First-principles data

LaInO3 (space group R-3c) by revPBE -> E_f -2.43 eV per atom
CuPt-ordered AsIn2P by PBEsol -> lattice constant a 4.228 Å, unit-cell parameter c 20.74 Å, calculated density 5.206 g/cc, ⟨dNN⟩ 2.570 Å, mean nearest-neighbour (NN) distance of phosphorus for a coordination number of 4 2.566 Å
ThOSe (space group P4/nmm), neutral Se vacancy, 24-atom cell, from the pure elements by MACE-MPA-0+D3(BJ) (machine-learned potential) -> E_f 3.90 eV
AlGaP2(11-20) (space group #156), film thickness 5.7 Å by SCAN (remark: doubtful: it includes the strain energy of another functional's geometry) -> specific surface energy 0.96 J m⁻²
NbMo3CN3 (space group P3m1) by rev-vdW-DF2 -> density of electronic states g(E) within roughly 0.4 eV on either side of the Fermi level 0.371 states/eV per atom
Co3Ge2(11-20) (space group #187), film thickness 5.9 Å by PBE -> work function 4.76 eV
Al3As4Ga3P2 (space group #156), Si replacing Ga (SiGa) (site 1 of 3), with 16.7% silicon by PBEsol -> lattice constant a 3.963 Å, unit-cell parameter c 19.31 Å, mean distance between the dopant and its 4 nearest neighbours 2.361 Å, relative variation of the volume per atom -0.192 %
WMo3S8 (space group Pmm2), neutral Mo vacancy (site 3 of 3), 24-atom cell, from the pure elements by PBE+D3(BJ) -> E_f 6.75 eV
NaZnSb, (100) film, about 11 Å thick, with In for the outermost Na by PBEsol -> work function 4.35 eV
GaAlN2 (space group P3m1), (11-20) surface, 9.5 Å film by r2SCAN+rVV10 -> calculated bandgap energy 2.61 eV
AlCu2GaO4 (space group #164) by mBJ -> calculated largest eigenvalue gap in the neighborhood of the Fermi level 1.716 eV, calculated occupied-unoccupied gap 1.716 eV [lab value: CuAl0.5Ga0.5O2 (alloy, R-3m): band gap 2.84 eV (optical absorption)]
MoNiP2(10-10) (space group #194), film thickness 5.8 Å by PBE -> density of electronic states g(E) within roughly 0.2 eV on either side of the Fermi level 0.637 states/eV per atom
As3Ga7Sb4 (space group #8), Ge replacing Ga (GeGa) (site 7 of 7), with 7.14% germanium by r2SCAN -> calculated occupied-unoccupied gap 0.000 eV
beta-iron monoboride(001), film thickness 4.0 Å by SevenNet-l3i5 (machine-learned potential) -> specific surface energy 2.55 J m⁻²
wurtzite aluminum nitride(11-20) (space group #186), film thickness 9.4 Å by PBE -> electron affinity (EA) 2.87 eV [lab value: AlN (P63mc): electron affinity 1.9 eV]
SnGeSi4 (space group C2221) by HSE06@PBE -> calculated bandgap energy 0.94 eV
Ga3InO6 (space group #146) by r2SCAN -> E_f -1.99 eV per atom
GeO4Sn (space group #65) by SevenNet-l3i5 (machine-learned potential) -> volume per atom 11.2 A^3/atom
MoW2 (space group #69) by PBEsol -> volume per atom 15.6 A^3/atom
HfNbCN (space group R3m), (11-20) surface, 4.8 Å film by PBEsol -> ⟨dNN⟩ 2.151 Å, extent of the slab's atomic coordinates along the surface normal 3.231 Å, minimum distance between any two atoms 2.104 Å
BaIr2P2 (space group #139), Ca replacing Ba (CaBa), 1 out of 5 by MACE-MPA-0 (machine-learned potential) -> substitution energy 0.69 eV
Pb2SSe(11-20) (space group #166), film thickness 4.3 Å by rev-vdW-DF2 -> calculated bandgap energy 1.60 eV [lab value: bulk PbS0.5Se0.5 (alloy, Fm-3m): band gap 0.33 eV (300 K)]
GeN8Si5 (space group #6), neutral N vacancy (VN) (site 1 of 8), 28-atom supercell by PBE -> cell spin magnetic moment 0.999 μB, maximum atom-resolved spin moment 0.223 μB
D019 Fe3Ga (space group P63/mmc), (0001) surface, 4.1 Å film by PBEsol -> ⟨dNN⟩ 2.414 Å, extent of the slab's atomic coordinates along the surface normal 2.645 Å, minimum distance between any two atoms 2.359 Å
HgMg3S8Zn4 (space group #160) by r2SCAN -> reciprocal of the direction-averaged inverse hole effective mass 0.469 m0, energy relative to the composition-weighted average of HgZnS2 and MgZnS2 in their R3m forms -0.105 meV per atom
NbSiC2 (space group P63mc) by r2SCAN -> density of electronic states g(E) within roughly 0.4 eV on either side of the Fermi level 0.374 states/eV per atom
Al4AsP3 (space group #8) by r2SCAN -> reciprocal of the direction-averaged inverse hole effective mass 0.415 m0
HfS4Ti (space group #10), freestanding sheet, 2-layer slab by PBE+D3(BJ) -> electron affinity (EA) 5.71 eV
Cd2HgSe4Zn (space group #7) by AM05 (remark: doubtful: it includes the strain energy of another functional's geometry) -> E_f -0.50 eV per atom
ZrGeTe4 (space group Cmc21) by PET-OMat-S (machine-learned potential) -> volume per atom 31.5 A^3/atom [lab value: volume 29.04 Å³/atom (150 K, diffraction)]
C2HfNb(10-10) (space group #166), film thickness 3.7 Å by PBE (remark: doubtful: it includes the strain energy of another functional's geometry) -> specific surface energy 2.83 J m⁻²
GaIn6P7 (space group R3m), neutral P vacancy (site 2 of 7), 42-atom cell by AM05 -> calculated largest eigenvalue gap in the neighborhood of the Fermi level 0.301 eV, calculated occupied-unoccupied gap 0.000 eV